formula, symmetry, case, functional, remark, result, expt.
Ga3Al2N4Sb, R3m, -, TPSS, doubtful, DOS within ~0.2 eV of EF 0.133 states/eV per atom, -
YScCu2, Fm-3m, -, PBEsol, -, "DOS within ~0.2 eV of EF 0.627 states/eV per atom; average electron speed at the Fermi level 4.570 10⁵ m/s; Drude ħω_p (rms average over x, y and z) 4.983 eV; ⟨ρλ⟩ (orientational average) 10.52 10⁻¹⁶ Ω m²", -
AgTi4SnC2, P-6m2, at the lattice parameters of MgTi4SnC2, rev-vdW-DF2, -, DOS within ~0.2 eV of EF 0.641 states/eV per atom, -
Ge4C, R3m, -, r2SCAN+SOC, -, DOS within ~0.2 eV of EF 0.090 states/eV per atom, -
In2Ga2N3As, Pmm2, "biaxial ε∥ = +3.6%, (010) plane", MS2, -, DOS within ~0.2 eV of EF 0.143 states/eV per atom, -
damiaoite (PtIn2), -, +4.5% [110]/[001] shear strain, HSE06, -, DOS within ~0.2 eV of EF 0.332 states/eV per atom; average electron speed at the Fermi level 12.99 10⁵ m/s; E_strain 6.205 meV/atom; shear stress component 1.730 GPa, -
Si4C3Ge, Pmm2, "biaxial ε∥ = -1%, (001) plane", MS-B86bl, -, DOS within ~0.2 eV of EF 0.100 states/eV per atom; average of the two in-plane principal stresses (tension taken as positive) -3.232 GPa, -
delafossite PdCoO2, R-3m, "uniaxial ε_[0001] = +1.5%, ε⊥ = 0", r2SCAN, -, "DOS within ~0.2 eV of EF 0.134 states/eV per atom; Drude ħω_p (rms average over x, y and z) 3.634 eV; Drude ħω_p (ab-plane component) 4.447 eV; ⟨ρλ⟩ (orientational average) 23.48 10⁻¹⁶ Ω m²; ρ0λ within the basal plane 15.68 10⁻¹⁶ Ω m²; E_strain 4.109 meV/atom", "PdCoO2 (R-3m): plasma energy 4.13 eV (in the basal plane, at 295 K, from the optical conductivity, on a single crystal); unstrained PdCoO2 (R-3m): plasma energy 0.285 eV (single crystal, along c, 295 K, polarized reflectance)"